crystal	space group	system	method	remark	result	observed
Bi2O2Te	I4/mmm	-	PBE	-	length of lattice vector a 4.024 angstrom; lattice parameter c 12.91 angstrom; calculated density 9.178 g/cm3; average nearest-neighbor distance ⟨d_NN⟩ 2.587 angstrom; shortest interatomic distance d_min 2.367 angstrom	a = 3.98, c = 12.7 Å (tetragonal layered)
TiTaAl4	Amm2	(010) surface, 7.8 Å film	PET-OMat-S (machine-learned potential)	-	γ_surf 1.7 J/m^2	-
In2NP	R3m, no. 160	-	PBE+D3(BJ)	-	calculated HOMO-LUMO gap 0.000 eV	-
CdGeI6	P312, no. 149	isolated sheet, 4-layer	PBE+D3(BJ)	doubtful	density of states within about 0.2 eV of the Fermi energy 0.400 states/eV per atom	-
TiSnS4	P2/m, no. 10	-	PBE+D3(BJ)	-	length of lattice vector a 5.569 angstrom; unit-cell edge length b 3.521 angstrom; lattice parameter c 6.240 angstrom; calculated density 4.002 g/cm3; average nearest-neighbor distance ⟨d_NN⟩ 2.467 angstrom; lattice angle β of the conventional cell 91.22 degrees	-
SnGeS4	P2/m, no. 10	isolated sheet, 2-layer	r2SCAN	-	ionization potential (IP) 6.7 eV	-
ZrVSi2	Pmn21	(100) surface, 7.3 Å film	LDA	-	γ_surf 2.2 J/m^2	-
AuAg	R-3m	(10-10) surface, 6.8 Å film	PBE	-	E_vac − E_F 4.8 eV	-
AgAuCu2In8	P422, no. 89	-	PBEsol	-	density of states within about 0.4 eV of the Fermi energy 0.344 states/eV per atom; AgCuIn4–AuCuIn4 mixing energy (I422 endmembers as reference) -1.020 meV/atom	-
MoP2	C2/m	(100) surface, 7.4 Å film	PBE	-	γ_surf 1.5 J/m^2	-
In3Ga2P4As	R3m	(11-20) surface, 6.2 Å film	PET-OMAD-S (machine-learned potential)	-	γ_surf 0.7 J/m^2	-
Na2NBr	P-6m2, no. 187	neutral vacant sodium site (next to 6 Br), 32-atom supercell, elemental reference states	PET-OMat-S (machine-learned potential)	-	formation enthalpy 0.6 eV	-
BaCl2	P-62m	(10-10) surface, 6.9 Å film	PBE0@PBE	-	CBM depth below vacuum 1.5 eV	-
Cu3Sn	P6_3/mmc, no. 194	(0001) face, 6.3 Å slab	r2SCAN+SOC	doubtful: the k-mesh, or the interpolation on it, may be too coarse	density of states within about 0.2 eV of the Fermi energy 0.395 states/eV per atom	-
rhodium silicide	P2_1/c, no. 14	(010) face, 6.9 Å slab	SCAN	-	density of states within about 0.2 eV of the Fermi energy 0.294 states/eV per atom	-
vacancy-ordered double perovskite Rb2HfI6	-	-	PBE	-	atomic volume 46 Å^3/atom	-
marcasite-type iron diphosphide	-	(010) face, 8.4 Å slab	PBE	doubtful: it includes the strain energy of another functional's geometry	γ_surf 1.8 J/m^2	-
SnGeBi4Te8	C2/m	sheet, 1 layer	r2SCAN+rVV10	-	average nearest-neighbor distance ⟨d_NN⟩ 3.039 angstrom; thickness between the outermost atoms 11.14 angstrom; length of lattice vector a 4.359 angstrom; unit-cell edge length b 7.566 angstrom	-
Cd5ZnSe3Te3	Cm, no. 8	-	PBEsol	-	E_f -0.5 eV per atom	-
LiBGeO4	I-4, no. 82	(100) face, 11.4 Å slab	LDA	-	calculated min. direct gap 3.378 eV	-
beta-InGaO3	-	(100) face, 12.7 Å slab	r2SCAN	-	calculated min. direct gap 2.521 eV	bulk InGaO3 (β-Ga2O3 type, C2/m): band gap = 3.3 eV (approximate)
BaSnO2	P2_1/c, no. 14	(010) face, 5.5 Å slab	PBE	-	γ_surf 0.2 J/m^2	-
tin monoxide	Pmn2_1, no. 31	-	LDA	doubtful: it includes the strain energy of another functional's geometry	E_f -1.4 eV per atom	SnO (P4/nmm): formation enthalpy = -280.7 kJ/mol, or -1.455 eV/atom (298 K)
Ti6NbMoCo16	I-42m, no. 121	-	PBE	-	total magnetic moment per atom 0.2 Bohr magnetons per atom	-
zinc telluride	-	phosphorus on the tellurium site, substitution level 1/16	PET-OMat-S+D3(BJ) (machine-learned potential)	-	substitution energy E_sub 0.6 eV	-
CuAsN2	I-42d	(110) surface, 6.4 Å film	MACE-MPA-0 (machine-learned potential)	-	γ_surf 0.4 J/m^2	-
zinc selenide	-	(110) face, 10.0 Å slab	HSEsol	-	calculated energy band gap 2.8 eV	bulk ZnSe (F-43m): band gap = 2.8 eV (0 K)
Mn2Fe3	C2/m, no. 12	(100) face, 10.4 Å slab	LDA	doubtful	average nearest-neighbor distance ⟨d_NN⟩ 2.301 angstrom; film thickness measured between the outermost atomic centers 9.365 angstrom; shortest interatomic distance d_min 2.245 angstrom	-
In2Ga2AlAs5	R3m, no. 160	(11-20) face, 8.4 Å slab	PBE	-	CBM depth below vacuum 4.0 eV	-
PtNiSi2	Pmc2_1, no. 26	(010) face, 5.8 Å slab	PET-OMat-S (machine-learned potential)	-	γ_surf 1.8 J/m^2	-
NaAgCl2	P4/mmm	(110) surface, 8.3 Å film	PBEsol	-	ionization potential (IP) 5.1 eV	-
In2BP2As	I-4m2, no. 119	(100) face, 3.8 Å slab	r2SCAN	-	ionization potential (IP) 4.5 eV	-